| crystal | space group | case | functional | remark | theoretical smallest direct gap [eV] | experiment |
|---|---|---|---|---|---|---|
| SnGeSeTe | Pm, #6 | - | HSE06@PBE | - | 0.964 | - |
| rock-salt CsI | - | (110) face, film thickness 5.4 Å | HSE06@PBE | - | 4.706 | bulk CsI (Pm-3m): band gap = 6.1 eV (300 K, Tl-activated scintillator) |
| Al3PAs2 | I-4m2, #119 | (100) face, film thickness 9.9 Å | PBE+D3 | - | 1.134 | - |
| 3R-WS2 | R3m, #160 | nanosheet, 1 ML | PBEsol | - | 1.916 | bulk WS2 (3R, R3m): smallest direct gap = 2.06 eV (77 K, A exciton transition energy, exciton binding not added) |
| tetragonal KHF2 | - | (100) face, film thickness 8.2 Å | PBE | - | 7.181 | - |
| Pb3STe2 | I4/mmm, #139 | - | r2SCANh | - | 0.693 | - |
| Na2LiGa3S3Se3 | P31m, #157 | (10-10) face, film thickness 16.7 Å | PBEsol | doubtful: the cells may differ in a second way, such as a distortion that only some of them made, so their differences needn't come from the stated change | 1.905 | - |
| ordered Hf0.5Ti0.5O2 | P21212, #18 | - | HSE06 | - | 4.319 | - |
| Sn2Ge2SSe3 | Pm, #6 | nanosheet, 2-layer-thick film | rev-vdW-DF2 | - | 0.912 | - |
| AgP2 | P21/c, #14 | - | HSE06+D3(BJ) | - | 1.359 | - |
| C | Fd-3m, #227 | (110) face, H-terminated 3.8 Å slab | PBEsol | - | 2.761 | bulk C (diamond, Fd-3m): smallest direct gap = 7.3 eV (Γ25'v to Γ15c) |
| ordered Cd0.5Zn0.5Se | R3m, #160 | (11-20) face, film thickness 4.1 Å | HSE06@PBE | - | 3.012 | bulk Cd0.5Zn0.5Se (alloy, F-43m): band gap = 2.1 eV (experimental value quoted from Adachi's 2009 compilation) |
| ScInAlN3 | P3m1, #156 | (11-20) face, film thickness 6.2 Å | PBEsol | - | 0.334 | - |
| BiSbBr6 | R3, #146 | nanosheet, 2-layer-thick film | PBE0@PBE | - | 3.920 | - |
| WMoSTe3 | Pmc21, #26 | - | HSE06@PBE | - | 1.267 | - |
| ordered GeSe0.5Te0.5 | P21/m, #11 | nanosheet, 2-layer-thick film | LDA (VWN) | doubtful: the cells may differ in a second way, such as a distortion that only some of them made, so their differences needn't come from the stated change | 0.436 | - |
| Hf2TiS6 | C2/m, #12 | nanosheet, 1 ML | rev-vdW-DF2 | - | 0.606 | - |
| hexagonal diamond Si | P63/mmc | - | PBE0@PBE | - | 2.323 | Si (Fd-3m): smallest direct gap = 3.4 eV (300 K) |
| BaNa2S2 | P-3m1 | (11-20) surface, 6.8 Å film | HSE06@PBE | - | 3.034 | - |
| ordered Sn0.5Ge0.5O2 | Cmmm, #65 | (010) face, film thickness 10.0 Å | HSE06@PBE | - | 2.270 | - |
| MgSb2O6 | P42/mnm, #136 | (100) face, film thickness 7.0 Å | r²SCAN | - | 2.446 | bulk MgSb2O6 (P42/mnm): optical gap = 4.3 eV (powder, optical) |
| wurtzite GaP | P63mc | (10-10) surface, 13.4 Å film | HSE06@PBE | - | 2.221 | GaP (P63mc): band gap = 2.19 eV (nanostructure, film, 10 K, photoluminescence excitation) |
| ScIn3Te4 | I-42m, #121 | (100) face, film thickness 12.4 Å | LDA | - | 0.521 | - |
| AgAlSSe | Cc, #9 | (010) face, film thickness 4.2 Å | PBE0@PBE | - | 4.725 | - |